Calculated properties

When Cs6I2Br3 (C2/m) is calculated with r2SCAN+rVV10, the per-atom electron population of the occupied Cs(5p) states is 6.0, the centroid of the occupied Cs 5p PDOS (E_VBM = 0) is -10.66 eV, the per-atom electron population of the occupied I(5p) states is 5.8, the centroid of the occupied I 5p PDOS (E_VBM = 0) is -4.12 eV, the per-atom electron population of the occupied Br(4p) states is 5.8 and the centroid of the occupied Br 4p PDOS (E_VBM = 0) is -4.64 eV.
When NbCoAl2 (P4/mmm) is calculated with r2SCAN+SOC, the anisotropy constant K is -0.083 MJ/m³ and the magnetocrystalline energy is -0.029 meV per magnetic atom.
When a Mn substitutional on Ba in Ba3P2Se8 (P2_1/c) (site multiplicity 4, Wyckoff letter e, coordinates 0.42 0.52 0.33) is calculated with r2SCAN+rVV10 with HSE06 band edges, the E(1+/0) - E_VBM is 0.12 eV and the E_CBM - E(1+/0) is 1.92 eV.
When La2IrInC (P4/mmm) is calculated with r2SCAN, the Ir quadrupolar coupling magnitude is 1364 MHz and the highest NQR transition frequency for Ir is 682 MHz.
We ran r2SCAN+rVV10 with HSE06 band edges on cubic BAs(100) on top of tetragonal PrOBr(001) (remark: 4f levels left out) and found that its VBO (BAs relative to PrOBr) is 3.27 eV and its CBO (BAs relative to PrOBr) is -0.35 eV.
When LaCoZn2Ga (P4/mmm) is calculated with r2SCAN, the T_Curie is 84 K and the bandwidth of the spin-wave dispersion is 111 meV.
We ran r2SCAN+rVV10 with HSE06 band edges on the In self-interstitial in luzonite-type In0.75Ga0.25As (P-43m) (under the most favorable growth conditions for the defect) (remark: further charges may be stable) and found that its defect formation energy at the valence band maximum (q = +3) is 1.28 eV, its defect formation energy at the valence band maximum (q = +2) is 1.30 eV, its defect formation energy at the valence band maximum (q = +1) is 1.54 eV and its defect formation energy at the valence band maximum (q = 0) is 2.12 eV.
We ran r2SCAN on Mg2NiIr (P4/mmm) and found that its electric field gradient Vzz at Ir is -7.39 ×10²¹ V/m², its Ir-site field-gradient asymmetry parameter is 0.02, its Ir quadrupolar coupling magnitude is 146 MHz and its highest NQR transition frequency for Ir is 72.9 MHz.
When the 197Au Mössbauer resonance in Ba3AgAu2 (Cmmm) is calculated with r2SCAN, the nuclear quadrupole splitting of Au is -0.27 mm/s, the electric field gradient Vzz at Au is -2.52 ×10²¹ V/m² and the Au-site field-gradient asymmetry parameter is 0.40.
When CoPd3 (R-3m) is calculated with r2SCAN+SOC, the m_orb(Co) for M ∥ a is 0.087 μB.
When the 193Ir Mössbauer spectrum of Mg2IrPt9 (P4/mmm) is calculated with r2SCAN, the nuclear quadrupole splitting of Ir is -0.09 mm/s.
We ran r2SCAN on Sr2Ag3AuAl4 (P-4m2) and found that its Au quadrupolar coupling magnitude is 38.2 MHz and its highest NQR transition frequency for Au is 19.1 MHz.
We ran r2SCAN on La2Ir2Si (C2/c) and found that its Ir quadrupolar coupling magnitude is 869 MHz and its highest NQR transition frequency for Ir is 446 MHz.
When Hf2CoNi6 (C2/m) is calculated with r2SCAN+SOC, the mL(Hf) with the spin axis along [0.35 0 1] is -0.002 μB, the mL(Co) with the spin axis along [0.35 0 1] is 0.080 μB and the Hf orbital moment for magnetization along the b axis is -0.014 μB.
We ran HSE06 on Rb2Fe2Br7 (P1) and found that its computed minimum direct energy gap is 1.60 eV.
We ran r2SCAN+rVV10 and r2SCAN on BaCa4Se5 (C2/m) and found that its hole effective mass including the polaron correction is 1.1 m_e.
When a Co substitutional on Mo in 3R-molybdenum disulfide (R3m) is calculated with r2SCAN+rVV10 with HSE06 band edges, the E(1-/2-) - E_VBM is 0.95 eV and the E_CBM - E(1-/2-) is 0.47 eV.
When tetragonal BaTe3(001) grown on cubic Cu3TaS4(100) is calculated with r2SCAN+rVV10, the work of separation per unit area is 0.22 J/m^2 and the interface dipole potential step ΔV is -1.16 eV.
We ran DD-RSH-CAM on a substitutional Cu atom in diamond cubic silicon (Fd-3m) and found that its E(1-/2-) - E_VBM is 1.03 eV and its E_CBM - E(1-/2-) is 0.06 eV. In experiments on Si (Fd-3m), the defect level below the conduction band is 0.16 eV (for Cu, double acceptor, substitutional).
When the 197Au Mössbauer resonance in ZrCuAuAl (P-6m2) is calculated with r2SCAN, the nuclear quadrupole splitting of Au is 0.17 mm/s, the electric field gradient Vzz at Au is 1.57 ×10²¹ V/m² and the Au-site field-gradient asymmetry parameter is 0.00.
When RbTeF6 (R-3m) is calculated with r2SCAN shifted to the HSE06 gap, the computed absorption onset energy minus bandgap is 0.02 eV, the photon energy at which the direct absorption coefficient reaches 10 μm⁻¹ is 1.76 eV, the direct optical absorption coefficient α at λ = 589 nm is 0.060 per μm and the maximum theoretical PV efficiency for a 0.5-micrometer-thick absorber (direct absorption only) is 11.8 %.
We ran r2SCAN on the 197Au Mössbauer resonance in La4AuGaO (Cmcm) and found that its nuclear quadrupole splitting of Au is 5.01 mm/s, its electric field gradient Vzz at Au is 47.2 ×10²¹ V/m² and its Au-site field-gradient asymmetry parameter is 0.02.
When Pr2AuP2O (C2/m) is calculated with r2SCAN, the electric field gradient Vzz at Au is 55.2 ×10²¹ V/m², the Au-site field-gradient asymmetry parameter is 0.33, the Au quadrupolar coupling magnitude is 730 MHz, the highest NQR transition frequency for Au is 372 MHz and the O-site field-gradient asymmetry parameter is 0.35.
When a Fe substitutional on Sn in In2SnO5 (Cmcm) is calculated with r2SCAN with HSE06 band edges (remark: further charges may be stable), the classical barrier for nonradiative electron capture in the +1 charge state is 0.14 eV.
We ran r2SCAN on Mg3Mn4O7 (Immm) and found that its Néel temperature is 177 K, its mean-field ordering temperature is 286 K, its Weiss constant θ is -521 K, its bandwidth of the spin-wave dispersion is 41 meV, its spin-wave velocity vsw (maximum) is 16 km s⁻¹ and its lowest magnon propagation speed is 5.4 km s⁻¹.
When LaAuGa3 (I4mm) is calculated with r2SCAN, the electric field gradient Vzz at Au is -3.56 ×10²¹ V/m² and the Au-site field-gradient asymmetry parameter is 0.00.
We ran r2SCAN+SOC on V2MnGe (Ama2) and found that its anisotropy constant K is 0.065 MJ/m³ and its magnetocrystalline energy is 0.010 meV per magnetic atom.
When a N substitutional on O adjacent to a Sr substitutional on Zr in m-zirconia is calculated with HSE06, the metastable E(4+/3+) - E_VBM is 0.35 eV, the metastable E_CBM - E(4+/3+) is 4.94 eV, the metastable E(2+/1+) - E_VBM is 2.11 eV, the metastable E_CBM - E(2+/1+) is 3.18 eV, the metastable E(1-/2-) - E_VBM is 2.83 eV and the metastable E_CBM - E(1-/2-) is 2.46 eV.
When Cr4AsP3 (Pmm2) is calculated with r2SCAN+SOC, the anisotropy constant K is 0.12 MJ/m³ and the magnetocrystalline energy is 0.023 meV per magnetic atom.
We ran r2SCAN on La2CoIrO6 (P2_1/c) and found that its computed fundamental gap including spin–orbit effects is 0.16 eV. Experimentally, it has a band gap of 0.26 eV (thermal activation of resistivity).
When a Cl substitutional on O in barium indate (Ba2In2O5) (Ima2) (8c site (0.14, 0.05, 0.47), most favorable growth conditions for this defect) is calculated with r2SCAN with HSE06 band edges, the defect formation energy with EF halfway between the VBM and CBM is 0.86 eV.
We ran HSE06+SOC on AsTeSe2 (P1) and found that its Seebeck coefficient α (undoped, direction of maximum σ, T = 600 K) is -816 μV K⁻¹, its Seebeck coeff. (intrinsic, 2nd most conductive direction, 600 K) is 596 μV K⁻¹ and its intrinsic thermopower along the third most conductive direction at 600 K is 485 μV K⁻¹.